First-principles data

CsI₃K₂ (P3̄m1, #164) | PET-OMat-S (machine-learned potential) | stiffness matrix element C44: 7.04 GPa | ν_H: 0.284 | longitudinal sound velocity v_l (polycrystalline): 2.220 km/s | transverse elastic wave velocity in the polycrystal: 1.219 km/s | elastic-constant Debye temperature T_D: 109.2 K
trigonal BaSi₂ | PET-OMAD-S (machine-learned potential) | stiffness matrix element C44: 49.33 GPa | ν_H: 0.234 | longitudinal sound velocity v_l (polycrystalline): 4.718 km/s | transverse elastic wave velocity in the polycrystal: 2.782 km/s | elastic-constant Debye temperature T_D: 315.6 K; vs expt.: BaSi2 (Pnma): longitudinal speed of sound 4.1 km/s (measured sound velocity), Debye temperature 260 K
CaTiB4 (P6/mmm) | SevenNet-0 (machine-learned potential) | stiffness matrix element C44: 107.2 GPa | ν_H: 0.287 | longitudinal sound velocity v_l (polycrystalline): 10.82 km/s | transverse elastic wave velocity in the polycrystal: 5.909 km/s | elastic-constant Debye temperature T_D: 903.4 K
HgMgP₄Sn₂ (I4̄, #82) | PET-OMAD-S (machine-learned potential) | stiffness matrix element C44: 39.17 GPa | ν_H: 0.295 | longitudinal sound velocity v_l (polycrystalline): 4.510 km/s | transverse elastic wave velocity in the polycrystal: 2.430 km/s | elastic-constant Debye temperature T_D: 276.8 K
AgCl₆Na₂Rh (R3, #146) | PET-OMat-S+D3(BJ) (machine-learned potential) (remark: doubtful: it relaxed to a cell whose proportions differ from the given one's by over 8%) | stiffness matrix element C44: 7.53 GPa | ν_H: 0.340 | longitudinal sound velocity v_l (polycrystalline): 3.182 km/s | transverse elastic wave velocity in the polycrystal: 1.568 km/s | elastic-constant Debye temperature T_D: 183.2 K
NbTiZn₂ (P4/mmm, #123) | PET-MAD-S 1.6 (machine-learned potential) | stiffness matrix element C44: 110.2 GPa | ν_H: 0.302 | longitudinal sound velocity v_l (polycrystalline): 5.248 km/s | transverse elastic wave velocity in the polycrystal: 2.796 km/s | elastic-constant Debye temperature T_D: 373.8 K
Al₄AsBSb₄ (R3m, #160) | PET-OMAD-S (machine-learned potential) | stiffness matrix element C44: 26.51 GPa | ν_H: 0.304 | Vickers hardness H_V from an empirical formula: 3.792 GPa | longitudinal sound velocity v_l (polycrystalline): 4.530 km/s | transverse elastic wave velocity in the polycrystal: 2.402 km/s | elastic-constant Debye temperature T_D: 269.9 K
Ge₃La₂Ni₄Zn (P4̄m2, #115) | MACE-MPA-0 (machine-learned potential) | stiffness matrix element C44: 44.91 GPa | ν_H: 0.322 | longitudinal sound velocity v_l (polycrystalline): 4.302 km/s | transverse elastic wave velocity in the polycrystal: 2.204 km/s | elastic-constant Debye temperature T_D: 283.9 K
HgO₃Sr₂ (I4/mmm, #139) | SevenNet-l3i5+D3(BJ) (machine-learned potential) | stiffness matrix element C44: 41.66 GPa | ν_H: 0.276 | longitudinal sound velocity v_l (polycrystalline): 4.596 km/s | transverse elastic wave velocity in the polycrystal: 2.556 km/s | elastic-constant Debye temperature T_D: 333.8 K
Cd₂HgMnS₄ (R3m, #160) | PET-OMat-S (machine-learned potential) (remark: not the ground state) | stiffness matrix element C44: 14.75 GPa | ν_H: 0.355 | longitudinal sound velocity v_l (polycrystalline): 3.913 km/s | transverse elastic wave velocity in the polycrystal: 1.856 km/s | elastic-constant Debye temperature T_D: 211.8 K
zircon-type O₄ScV (I4₁/amd, #141) | GGA-PBEsol | stiffness matrix element C44: 27.55 GPa | frequency of the highest optical mode at Γ in the computed cell: 922.2 cm-1 | ν_H: 0.367 | longitudinal sound velocity v_l (polycrystalline): 7.681 km/s | transverse elastic wave velocity in the polycrystal: 3.521 km/s | elastic-constant Debye temperature T_D: 521.0 K
CsGeP (P3m1, #156) | PET-OMat-S+D3(BJ) (machine-learned potential) | stiffness matrix element C44: 23.36 GPa | ν_H: 0.240 | longitudinal sound velocity v_l (polycrystalline): 3.597 km/s | transverse elastic wave velocity in the polycrystal: 2.103 km/s | elastic-constant Debye temperature T_D: 227.3 K
Al₂CS (P4̄m2, #115) | PET-OMAD-S (machine-learned potential) | stiffness matrix element C44: 76.45 GPa | ν_H: 0.266 | longitudinal sound velocity v_l (polycrystalline): 8.562 km/s | transverse elastic wave velocity in the polycrystal: 4.835 km/s | elastic-constant Debye temperature T_D: 646.8 K
ClLi₂O₆Sc (R3̄, #148) | MACE-MPA-0 (machine-learned potential) | stiffness matrix element C44: 81.39 GPa | ν_H: 0.249 | longitudinal sound velocity v_l (polycrystalline): 7.995 km/s | transverse elastic wave velocity in the polycrystal: 4.620 km/s | elastic-constant Debye temperature T_D: 713.9 K
CuHfPdSi₂ (I4̄m2, #119) | PET-OMat-S (machine-learned potential) | stiffness matrix element C44: 66.85 GPa | ν_H: 0.356 | longitudinal sound velocity v_l (polycrystalline): 4.970 km/s | transverse elastic wave velocity in the polycrystal: 2.352 km/s | elastic-constant Debye temperature T_D: 319.4 K
AsPdSc (F4̄3m, #216) | r2SCAN meta-GGA | stiffness matrix element C44: 59.67 GPa | ν_H: 0.340 | longitudinal sound velocity v_l (polycrystalline): 5.138 km/s | transverse elastic wave velocity in the polycrystal: 2.530 km/s | elastic-constant Debye temperature T_D: 317.2 K
Cd₂HgLaSi (I4mm, #107) | PET-OMat-S (machine-learned potential) | stiffness matrix element C44: 35.84 GPa | ν_H: 0.284 | longitudinal sound velocity v_l (polycrystalline): 3.650 km/s | transverse elastic wave velocity in the polycrystal: 2.004 km/s | elastic-constant Debye temperature T_D: 231.0 K
Ge₇Pb₃Si₄ (R3m, #160) | PET-MAD-S 1.6 (machine-learned potential) | stiffness matrix element C44: 26.27 GPa | ν_H: 0.281 | longitudinal sound velocity v_l (polycrystalline): 4.116 km/s | transverse elastic wave velocity in the polycrystal: 2.272 km/s | elastic-constant Debye temperature T_D: 255.5 K
AgAuBa₂ (P3m1, #156) | GGA-PBEsol | stiffness matrix element C44: 4.24 GPa | ν_H: 0.347 | longitudinal sound velocity v_l (polycrystalline): 1.944 km/s | transverse elastic wave velocity in the polycrystal: 0.942 km/s | elastic-constant Debye temperature T_D: 91.32 K
CGaSc₂Y (P4/mmm, #123) | SevenNet-l3i5 (machine-learned potential) | stiffness matrix element C44: 37.25 GPa | ν_H: 0.255 | longitudinal sound velocity v_l (polycrystalline): 5.979 km/s | transverse elastic wave velocity in the polycrystal: 3.431 km/s | elastic-constant Debye temperature T_D: 420.3 K
Au₂BaO₂ (I4₁/amd, #141) | PET-OMat-S (machine-learned potential) | stiffness matrix element C44: 18.53 GPa | ν_H: 0.337
ScSiSe3 (R-3) | PET-OMAD-S+D3(BJ) (machine-learned potential) | stiffness matrix element C44: 17.80 GPa | ν_H: 0.239
CaNi₄P₂Si (P4/mmm, #123) | PET-OMat-S (machine-learned potential) | stiffness matrix element C44: 80.33 GPa | ν_H: 0.287 | longitudinal sound velocity v_l (polycrystalline): 6.222 km/s | transverse elastic wave velocity in the polycrystal: 3.398 km/s | elastic-constant Debye temperature T_D: 473.0 K
Se₄Tl₂Zn (I4̄2m, #121) | PET-MAD-S 1.6 (machine-learned potential) | stiffness matrix element C44: 25.13 GPa | ν_H: 0.275 | longitudinal sound velocity v_l (polycrystalline): 2.868 km/s | transverse elastic wave velocity in the polycrystal: 1.598 km/s | elastic-constant Debye temperature T_D: 173.2 K
As₆Ga₅In (P3m1, #156) | MACE-MPA-0+D3(BJ) (machine-learned potential) | stiffness matrix element C44: 26.50 GPa | ν_H: 0.302 | Vickers hardness H_V from an empirical formula: 4.681 GPa | longitudinal sound velocity v_l (polycrystalline): 4.535 km/s | transverse elastic wave velocity in the polycrystal: 2.416 km/s | elastic-constant Debye temperature T_D: 279.4 K
AgBO₄Pb (I4̄, #82) | MACE-MPA-0 (machine-learned potential) | stiffness matrix element C44: 16.85 GPa | ν_H: 0.407 | longitudinal sound velocity v_l (polycrystalline): 3.737 km/s | transverse elastic wave velocity in the polycrystal: 1.481 km/s | elastic-constant Debye temperature T_D: 204.5 K
GaLuNa₂S₄ (I4̄, #82) | PET-OMat-S (machine-learned potential) | stiffness matrix element C44: 13.46 GPa | ν_H: 0.374 | longitudinal sound velocity v_l (polycrystalline): 3.515 km/s | transverse elastic wave velocity in the polycrystal: 1.579 km/s | elastic-constant Debye temperature T_D: 177.8 K
LiLuPtSn (F4̄3m, #216) | GGA-PBEsol | stiffness matrix element C44: 85.28 GPa | ν_H: 0.269 | longitudinal sound velocity v_l (polycrystalline): 4.055 km/s | transverse elastic wave velocity in the polycrystal: 2.279 km/s | elastic-constant Debye temperature T_D: 289.5 K
InZn₂Zr (P4/mmm, #123) | PET-OMAD-S (machine-learned potential) | stiffness matrix element C44: 66.66 GPa | ν_H: 0.262 | longitudinal sound velocity v_l (polycrystalline): 4.618 km/s | transverse elastic wave velocity in the polycrystal: 2.621 km/s | elastic-constant Debye temperature T_D: 333.1 K
BaAgSn (P63/mmc) | MACE-MPA-0 (machine-learned potential) | stiffness matrix element C44: 19.56 GPa | ν_H: 0.249 | longitudinal sound velocity v_l (polycrystalline): 2.692 km/s | transverse elastic wave velocity in the polycrystal: 1.556 km/s | elastic-constant Debye temperature T_D: 159.7 K
Al₃InN₂P₂ (P3m1, #156) | GGA-PBEsol | stiffness matrix element C44: 40.84 GPa | ν_H: 0.311 | Vickers hardness H_V from an empirical formula: 7.238 GPa | longitudinal sound velocity v_l (polycrystalline): 6.958 km/s | transverse elastic wave velocity in the polycrystal: 3.646 km/s | elastic-constant Debye temperature T_D: 477.4 K
Ga₂Ni₂Sn (P3̄m1, #164) | PET-OMat-S (machine-learned potential) | stiffness matrix element C44: 38.82 GPa | ν_H: 0.324 | longitudinal sound velocity v_l (polycrystalline): 4.528 km/s | transverse elastic wave velocity in the polycrystal: 2.309 km/s | elastic-constant Debye temperature T_D: 307.2 K